- L12 Fe3Ga in Pm-3m: AM05 D(E) averaged from about 0.4 eV below to about 0.4 eV above E_F 0.683 states/eV per atom, spin polarization near E_F -34.70 %, maximum local spin moment 2.355 Bohr magnetons [experiment: Fe3Ga (Fm-3m): ordered moment = 1.7 μB (for Fe)]
- La3Co2In4 in P3, Hg_{In} center (next to 3 In and 6 La), 1 out of 12: mBEEF (remark: doubtful: the result may owe much to the strain of another method's geometry) D(E) averaged from about 0.4 eV below to about 0.4 eV above E_F 0.761 states/eV per atom